NiO in R-3m by DFT (PBE) → average volume per atom 9.2 Å³/atom [lab value: NiO (Fm-3m): volume = 9.08 Å³/atom (diffraction)]
HgRu3C in Pm-3m by DFT (PBE) → highest spin magnetic moment among all atomic sites 0.238 Bohr magnetons
MgGeN2 in P3m1, +3% uniaxial strain along [0001], other dimensions held by DFT (r2SCAN) → mean nearest-neighbor separation 1.885 Å, shortest center-to-vertex distance in the Mg coordination polyhedron 1.999 Å, longest Mg bond length in the first coordination shell 2.227 Å
Pt2GeSi in Pmc21 by DFT (PBEsol) → lattice parameter a 3.652 Å, cell length b 6.030 Å, c 5.662 Å, crystal density 13.07 g/cm3, mean nearest-neighbor separation 2.441 Å, shortest center-to-vertex distance in the Si coordination polyhedron 2.404 Å
CdSeMoO6, two-dimensional crystal by DFT (PBEsol) → calculated Eg 3.34 eV
Mg5Zn3Se6Te2 in P1, P1 order with 50% unlike pairs by PBE0@PBE → calculated direct band gap 3.170 eV
TiO2 in P3121, -0.5% uniaxial strain along [11-20] by mBJ → electron effective mass 1.38 m₀ [lab value: unstrained TiO2 (anatase, I41/amd): electron mass = 1 m_e (smallest effective mass, slightly oxygen-deficient)]
ordered CoP0.5As0.5 in P-6m2 by PET-OMat-S (machine-learned potential) (remark: without LO-TO splitting) → highest Γ-point phonon frequency 321 cm-1
ordered Cd0.2Zn0.8S in I-4m2 by mBJ → hole effective mass mh* harmonically averaged over directions 0.566 m₀
H2MnO2 in C2/m by PBE0 → highest spin magnetic moment among all atomic sites 4.318 Bohr magnetons [lab value: H2MnO2 (trigonal, P-3m1): ordered moment = 4.9 μB (for Mn, 4.2 K)]
K5RbCl6 in C2/m by DFT (PBEsol) → lattice parameter a 7.684 Å, cell length b 13.31 Å, c 7.682 Å, crystal density 2.214 g/cm3, mean nearest-neighbor separation 3.096 Å, β (conventional cell) 109.5 deg
V3HfO8 in Pmmm, +1.5% biaxial strain in the (001) plane by DFT (PBEsol) → magnetic moment per atom 0.25 μ_B/atom